First-principles data

With LDA, we obtain for SnPt2Se6 (P-3m1, trigonal) ((0001) in-plane biaxial strain of +3%, no out-of-plane cell relaxation) a calculated electronic band gap of 0.00 eV.
Calculations on Ag2V3S6Te (P-62m) (+2.4% uniaxial strain along [1-100]) with PET-OMat-S (machine-learned potential) yield an atomic volume of 18.2 A^3/atom. Measurements on unstrained Ag2V3S6Te (P-62m) find a volume of 17.74 Å³/atom (293 K, diffraction).
Calculations on MgSnGe2Sb4 (Cm, monoclinic) (+3% [010] uniaxial strain) with LDA yield a N(E) within ~0.2 eV of EF of 0.410 states/eV per atom and a stress along the uniaxial loading direction (positive for tension) of 2.369 GPa.
With GGA-PBEsol, we obtain for LiInO2 (P4/mmm) a frequency of the lowest Γ-point optical mode (negative values denote imaginary frequencies) of -406.5 1/cm.
With PBE+U, we obtain for LuMo2FeO8 (P1, triclinic) a cell parameter a of 5.142 Å, a b-axis length of 5.789 Å and a c lattice constant of 9.842 Å.
Calculations on 2H-copper aluminum dioxide (P6_3/mmc, hexagonal) (-3% [0001] uniaxial strain) with GGA-PBEsol yield a calculated electronic band gap of 2.24 eV.
Calculations on La2FeScO6 (P4/mmm, tetragonal) (at 5 gigapascals) with GGA-PBEsol yield a magnetization M of 0.24 Bohr magnetons per atom.
With SevenNet-0 (machine-learned potential), we obtain for hafnium(IV) silicate (HfSiO4) (Fmmm, orthorhombic) an atomic volume of 24.0 A^3/atom. In experiments on HfSiO4 (I41/amd), the volume is 10.73 Å³/atom (diffraction).
Calculations on Ba2PbSnO6 (Fm-3m, cubic) (at 6 gigapascals) with GGA-PBEsol yield an atomic volume of 14.3 A^3/atom.
With r²SCAN, we obtain for Ni2ZnHgSb4 (P-3m1) a N(E) within ~0.4 eV of EF of 0.364 states/eV per atom.
With MACE-MPA-0 (machine-learned potential), we obtain for Pb2SnSe3 (P-3m1) (at 3 GPa) (remark: without LO-TO splitting) an ω_max(Γ) of 168 1/cm.
With GGA-PBEsol, we obtain for KSn2AsBr2 (P-6m2, hexagonal) (remark: without LO-TO splitting) an ω_max(Γ) of 162 1/cm.
With GGA-PBE, we obtain for La4CoCd (F-43m, cubic) a largest local magnetic moment (spin contribution) of 0.000 Bohr magnetons.
Calculations on a two-dimensional crystal of W2Mo2STe7 (in-plane strain: +2.25%, biaxial) with LDA (remark: doubtful) yield a workfunction of 4.77 eV.
Calculations on vanadium(III) borate (VBO3) (R-3c, rhombohedral) (in the AlBO3 lattice) with GGA-PBE yield a magnetization M of 0.40 Bohr magnetons per atom. Experimentally, unstrained VBO3 (R-3c) has a net moment of 0.362 μB/atom (from static magnetisation).
Calculations on Al3CoN (R3m) with GGA-PBE yield an atomic volume of 13.1 A^3/atom.
With r²SCAN, we obtain for Tl3SbS3 (R3m, rhombohedral) (+2.25% [11-20] uniaxial strain) a static k value of 20.5.
Calculations on Mg2Zn3O5 (R3m, rhombohedral) (at 6 gigapascals) with rigid-ion Morse (force field) yield an atomic volume of 11.4 A^3/atom.
With MACE-MPA-0 (machine-learned potential), we obtain for Li2Mn2PAs (P4mm, tetragonal) (remark: without LO-TO splitting) an ω_max(Γ) of 377 1/cm.
Calculations on carbon (C) (Fd-3m, cubic) with HSE03 yield a calculated electronic band gap of 5.07 eV. Experiment gives C (Fd-3m) a band gap of 5.5 eV (diamond, 300 K).
Calculations on hexagonal GST225 ((0001) in-plane biaxial strain of -2.4%, no out-of-plane cell relaxation) with LDA yield a calculated lowest direct band-gap energy E_dir of 0.283 eV. When unstrained Ge2Sb2Te5 (hexagonal, P-3m1) is measured, the optical gap is 0.5 eV.
With PW91, we obtain for NaBiTi2O6 (P4mm) (+0.5% biaxial strain in the (001) plane) an atomic volume of 12.8 A^3/atom.
With MACE-MPA-0 (machine-learned potential), we obtain for ditantalum pentoxide (Ta2O5) (Cmmm, orthorhombic) (remark: without LO-TO splitting) an ω_max(Γ) of 809 1/cm.
Calculations on Ge2Bi2Te5 (Cm) with GGA-PBEsol yield an atomic volume of 32.5 A^3/atom.